Formula	Symmetry	System	Theory	Remark	Result	lab value
B9Re3Ru2W	P63mc, No. 186	-	r²SCAN, with independent particles	-	film k at 248 nm 2.21; real part of the film's complex refractive index at 248 nm 2.91	-
LaNb3O6	P6322, No. 182	-	r²SCANh	-	theoretical E_g 2.12 eV	-
O4SeTe	P42/n, No. 86	-	HSE06+D3	-	theoretical E_g 4.03 eV	-
GeAsSe	Pnna	-	HSE06+D3	-	theoretical lowest direct bandgap 2.06 eV; volumetric mass density 5.22 g/cc; E_compound − E_competing phases -6 meV per atom	density = 5.03 g/cm³ (X-ray density, X-ray diffraction)
LaPd3Se4	Pm-3n, No. 223	-	r2SCAN meta-GGA	-	E_form -0.99 eV/atom	-
CoGa2Mg	I4/mmm, No. 139	-	r²SCAN+rVV10	the magnetic order is undecided	maximum on-site magnetic moment 0.52 μB; volume magnetization μ_0M 0.00 T; abs((N_↑ − N_↓)/(N_↑ + N_↓)) at E_F 0.00 %; energy gain of the FM state over the most stable alternative spin configuration -2 meV per magnetic atom	-
GeMg4Si	Cmmm, No. 65	-	r²SCAN, with independent particles	-	film k at 365 nm 3.65; real part of the film's complex refractive index at 365 nm 2.87	-
CaGeO6Se	P-6c2, No. 188	temperature: 300	r2SCAN meta-GGA	-	c-axis lattice thermal conductivity at 300 K from the Boltzmann transport equation with r2SCAN 7.51 W/(m·K)	-
Cu2La2O5	Pbam, No. 55	-	r²SCAN+U	-	maximum on-site magnetic moment 0.59 μB; volume magnetization μ_0M 0.00 T; energy gain of the FM state over the most stable alternative spin configuration -158.7 meV per magnetic atom	-
AgAlTe2	I-42d, No. 122	temperature: 300	Boltzmann equation in PET-MAD, on a structure that the potential relaxed and DFT didn't	-	relative weight of the Wigner coherence term in κ_lat at 300 K (BTE with an ML interatomic potential) 3.34 %; MLIP-BTE ratio of four-phonon to total scattering for heat-conducting modes at T = 300 K 22.3 %; phonon MFP at 50% of cumulative κ_L at 300 K from the Boltzmann transport equation with an MLIP 90.3 nm; aa component of the lattice thermal conductivity tensor at 300 K (phonon Boltzmann equation, ML interatomic potential) 2.43 W/(m·K); lattice thermal conductivity κ_b at 300 K from BTE calculations with an ML potential 2.43 W/(m·K); c-axis κ_lat at 300 K from Boltzmann transport with a machine-learned force field 2.23 W/(m·K)	-
O2W	Fm-3m, No. 225	-	HSE06 hybrid DFT	-	magnetic moment per atom 0.67 μB per atom	-
Ga3Ni8Ti	Pm, No. 6	-	r2SCAN meta-GGA	-	shear modulus μ 71 GPa; Young's modulus 189 GPa	-
Au5Cs4Cu10	P4/n, No. 85	wavelength: 633, thickness: 10	r2SCAN meta-GGA	-	minimum plasma energy over polarizations 0.06 eV; second-largest principal plasma energy ħω_p as a fraction of the largest 1; reflectance at 633 nm 45 %; plasmonic FOM (−Re ε/Im ε) at 633 nm 0.51; perceptual lightness L* 65; red–green coordinate a* 8	-
NdAsSe	Amm2	-	r²SCAN+rVV10	without LO-TO splitting	top zone-centre optical mode 220 cm^-1	-
Be3O5Si	P21, No. 4	-	harmonic phonons in HSE06 (as a correction to r²SCAN's)	-	mean phonon wavenumber at the HSE06 level 601 cm^-1; HSE06 zero-point energy 111.8 meV per atom; HSE06 frequency of the lowest cell-doubling zone-boundary mode (imaginary modes shown as negative) 74 cm^-1; highest phonon frequency calculated with HSE06 1151 cm^-1	-
stillwellite-type AsBBaO5	-	-	r2SCAN meta-GGA	-	V/N 13.8 Å3/atom	AsBBaO5 (P31): volume = 13.54 Å³/atom (diffraction)